DFT results

trigonal Zn2SSe (P3m1, #156) was studied in r2SCAN, where its density equals 4.751 g/cm³, its mean distance to the nearest neighbour equals 2.372 Å, its lattice constant a equals 3.902 Å, its lattice constant c equals 12.82 Å and its mean distance from the Zn site to its 4 nearest neighbours equals 2.395 Å.
monoclinic TaNb2AsO10 (Pm, #6) (under 4 GPa pressure) was studied in PET-MAD-S 1.6 (machine-learned potential), where its volume equals 13.0 Å³ per atom.
orthorhombic AgGa (Cmmm, #65) was studied in PBEsol, where its density of states within about 0.2 eV of the Fermi level equals 0.269 states/eV per atom and its mean Fermi velocity equals 11.43 10⁵ m/s.
Within LDA, trigonal Y2InN3 (P-3m1, #164) (ε_[0001] = -1%, uniaxial) is found to have a volume of 13.3 Å³ per atom.
SnGe3SSe3 (Pmm2) (at 4 GPa) was studied in PBEsol, where its lattice constant a equals 3.877 Å, its lattice constant b equals 5.532 Å, its lattice constant c equals 7.827 Å, its density equals 5.991 g/cm³, its mean distance to the nearest neighbour equals 2.674 Å and its shortest distance from Se to its first shell of neighbours equals 2.647 Å.
B5NP4 (Cm) was studied in PBE+D3(BJ), where its hole mass (harmonic mean over directions) equals 0.299 m_e.
Within PBEsol, hexagonal Ti2CN (P-6m2, #187) is found to have a theoretical band gap of 0.00 eV.
Within PBEsol, monoclinic Zn2ScAl3O8 (Cm, #8) is found to have a volume of 10.5 Å³ per atom.
Measurements on Te (P3121) find a volume of 33.99 Å³/atom (diffraction). Within LDA, cubic tellurium (Pm-3m, #221) is found to have a volume of 31.4 Å³ per atom.
monoclinic GaAl5PAs5 (Cm, #8) was studied in GFN1-xTB (tight binding) (remark: without LO-TO splitting), where its highest zone-center phonon equals 400 cm⁻¹.
Within PW91, a 2D form of Sb3GaSe4Te2 (in-plane strain: +1%, biaxial) (remark: doubtful) is found to have an ionization energy of 5.12 eV.
Within PBEsol, trigonal indium sesquioxide (P3121, #152) ((11-20)-plane biaxial strain: +1%) (remark: doubtful: the gap is so narrow that the bands may be inverted) is found to have a hole mass (harmonic mean over directions) of 2.005 m_e.
Within PBEsol, hexagonal LiNi2Si (P63/mmc, #194) is found to have a density of 5.326 g/cm³, a mean distance to the nearest neighbour of 2.324 Å, a lattice constant a of 3.853 Å, a lattice constant c of 7.394 Å and a mean distance from the Li site to its 14 nearest neighbours of 2.685 Å.
A sheet of PbSnSe3 (-1.2% uniaxial strain in its plane, at right angles to a shortest lattice vector) was studied in r²SCAN+rVV10, where its density of states within about 0.2 eV of the Fermi level equals 0.331 states/eV per atom.
Within PET-OMAD-S (machine-learned potential), rhombohedral Hf2ZrN2 (R-3m, #166) ((10-10)-plane biaxial strain: +2.4%) is found to have a volume of 14.2 Å³ per atom.
Experimentally, Ta3Si (PTi3 type, P42/n) has a density of 14.11 g/cm³. Within r2SCAN, A15 Ta3Si is found to have a density of 14.31 g/cm³, a mean distance to the nearest neighbour of 2.624 Å, a lattice constant a of 5.098 Å and a mean distance from the Ta site to its 14 nearest neighbours of 2.962 Å.